Simulation summary

Formula	Space group	Case	measured	Method	Remark	Result
goethite (HFeO2)	-	+3% equibiaxial strain in (010), other strain components zero	-	WC	-	calculated minimum vertical band gap 0.421 eV
H2NiO2	P-3m1	at 0.5 GPa	H2NiO2 (beta, brucite type, P-3m1) at ambient pressure: ordered moment = 2 μB (powder, for Ni, neutron diffraction)	LDA+U	-	maximum atom-resolved spin moment 1.768 μB
SnMoS4	Imma	at 1.5 GPa	-	SevenNet-0 (machine-learned potential)	-	average volume per atom 21.5 A^3/atom
BiSbSe3	Cm	-	-	PBE+D3(BJ)	-	mass per unit volume 7.038 g/cc; ⟨dNN⟩ 2.724 Å; cell length a 14.65 Å; unit-cell edge length b 4.000 Å; cell parameter along the c axis 9.163 Å; angle between the a and c axes of the conventional cell 93.99 deg
ordered CdS0.6Se0.4	Cm	-	-	DFT-PBEsol	-	average volume per atom 26.0 A^3/atom
ScGaAlN3	P3m1	-	-	DFT-PBEsol	-	average volume per atom 12.0 A^3/atom
akimotoite (magnesium metasilicate)	R-3	-	MgSiO3 (enstatite, Pbca): band gap = 8.8 eV (300 K, normal-incidence specular reflectance)	DFT-r2SCAN	-	calculated band gap 7.10 eV
In2Ga2SbBi3	Pm	-3.6% equibiaxial strain in (001), other strain components zero	-	DFT-PBEsol	-	⟨dNN⟩ 2.928 Å; distance from gallium to the closest atom in its first coordination shell 2.870 Å; largest Ga–ligand distance in the first coordination shell 2.967 Å
MnFe2Co	Immm	-	-	MEAM (force field)	-	lowest zone-centre optic mode frequency (negative when imaginary) 112.1 1/cm
InBiS2	P3m1	in the AgBiS2 lattice	-	DFT (LDA)	-	density of states within about 0.2 eV of the Fermi energy 0.697 states/eV per atom; average Fermi velocity 2.986 10⁵ m/s
Cu4O2SeS	P2	-2.25% equibiaxial strain in (001), other strain components zero	-	PBE+D3(BJ)+U	-	density of states within about 0.2 eV of the Fermi energy 0.388 states/eV per atom
PbFCl-type bismuth oxide bromide	-	-	-	r²SCAN+D3(BJ)	-	lowest zone-centre optic mode frequency (negative when imaginary) 60.78 1/cm
TiNbCl6	Fm-3m	-	-	DFT-PBE	-	average volume per atom 28.3 A^3/atom
CaCr3O7	Pmmn	-	-	DFT-r2SCAN	-	maximum atom-resolved spin moment 2.230 μB
DyFe9Pb2	P4/mbm	-	-	DFT-PBE	-	ΔEf 0.16 eV per atom
HfTiO4	P-4m2	on the lattice of HfZrO4	-	DFT (LDA)	-	calculated minimum vertical band gap 2.204 eV
TiCoGe2	Pmn2_1	-	-	PET-OMat-S (machine-learned potential)	-	ΔEf -0.27 eV per atom
CdZn2S3	R3	(0001) plane strained biaxially by -1%	-	Stillinger-Weber (force field)	-	strain energy per atom 2.110 meV atom⁻¹; mean biaxial stress (tension positive) -1.570 GPa
CrSeO6	Pmma	-	-	DFT-r2SCAN	doubtful	density of states within about 0.4 eV of the Fermi energy 0.318 states/eV per atom
WTeSe	-	sheet	-	DFT-PBE	-	calculated band gap 1.31 eV
Co3Pb2S2	R-3m	-	-	DFT-PBEsol	-	magnetization M 0.13 μB/atom
Al2AsP	P-4m2	on the lattice of Ga2AsP	-	DFT-PBE	-	static dielectric constant 11.0
NiZnSe2	R-3m	-	-	DFT-PBE	-	average volume per atom 17.4 A^3/atom
double perovskite strontium copper tellurate	-	+2.4% equibiaxial strain in (001), other strain components zero	-	DFT-PBEsol	-	calculated band gap 0.24 eV
Pt2CoRuSi4	Pm	-	-	DFT-PBE	-	density of states within about 0.2 eV of the Fermi energy 0.255 states/eV per atom
Fe2Co7Mn	P3m1	-	-	DFT-r2SCAN	-	magnetization M 2.10 μB/atom
CdMnO2	C2/m	+1.6% [100] uniaxial strain, lateral dimensions fixed	-	PBE+U	-	magnetization M 0.00 μB/atom
AuCu3-type YIn3	Pm-3m	-	-	DFT-r2SCAN	without LO-TO splitting	ω_max(Γ) 164 1/cm
HfMoSi2	Pmm2	-	-	DFT (LDA)	-	bulk modulus B0 175 GPa
Li3AsO4	Pnma	on the lattice of Li3PO4	-	DFT-PBE	-	effective mass of electrons 0.64 m_0
SbTe	Fm-3m	initial space group R-3m	-	MS2	doubtful	density of states within about 0.2 eV of the Fermi energy 0.643 states/eV per atom
Cu3TeS3Cl	R3m	-	-	r²SCAN0	-	calculated band gap 2.57 eV